First-principles data

## Al2Ga2N3P (Cmm2)
PBEsol results
computed direct band gap: 0.185 eV

## Al8As5Sb3 (R3m)
r2SCAN results
lowest zone-centre optic mode frequency (negative when imaginary): 32.62 1/cm
direction-averaged lattice contribution to the thermal conductivity at 300 K: 35.34 W/(m·K)
300 K lattice thermal conductivity (LTC) transverse to the c axis: 42.50 W/(m·K)
lattice thermal conductivity in the c direction at 300 K: 21.02 W/(m·K)
mean phonon thermal conductivity κ_ph at 300 K, excluding phonon-isotope scattering: 35.81 W/(m·K)

## In3PdCu2Y3 (P-62m)
r²SCAN+D3(BJ) results
ΔE_f: -0.64 eV per atom

## ZnMnSr2O2Se2 (Cm)
HSEsol results
cell volume per atom: 20.5 Å^3/atom

## NbZrBa2O6 (Fm-3m)
SevenNet-0 (machine-learned potential) results
ΔE_f: -3.02 eV per atom

## Ni5CuAl6 (Immm)
SevenNet-0 (machine-learned potential) results
cell volume per atom: 14.3 Å^3/atom

## AlGaTe3 (Cc), -1% biaxial strain in the (100) plane
PET-OMat-S (machine-learned potential) results
remark: without LO-TO splitting
ω_max(Γ): 326 1/cm

## AgSr2Ba2 (P4/mmm)
rMS-RPBEl results
computed bandgap: 0.00 eV

## NbRuSi (P-6m2), +3% biaxial strain in the (10-10) plane
MS1 results
DOS near E_F (about ±0.2 eV): 0.543 states/eV per atom
average Fermi velocity: 5.165 10⁵ m/s
strain energy E_s: 29.92 meV per atom
⟨σ_∥⟩ (tension positive): 10.48 GPa

## beta-WB (Cmcm), -0.5% uniaxial strain along [001]
HSE06 results
computed bandgap: 0.00 eV
experimental value: unstrained WB (Cmcm): band gap 0 eV (a metal, no gap)

## Ti3NiRh2 (P4/mmm)
PBEsol results
B_0: 198 GPa

## CdSb2 (I4_122)
MACE-MPA-0 (machine-learned potential) results
ΔE_f: 0.02 eV per atom

## ZrZnCu2Se4 (I-4)
HSE06 results
ΔE_f: -0.81 eV per atom

## PtNi2 (Cmcm)
PBEsol results
cell volume per atom: 12.1 Å^3/atom

## Hf2TiSSe5 (Cm), at 3 GPa
optB88-vdW results
cell volume per atom: 22.6 Å^3/atom

## NaAgF2 (P63/mmc)
r²SCAN+D4 results
effective mass of electrons: 0.58 mₑ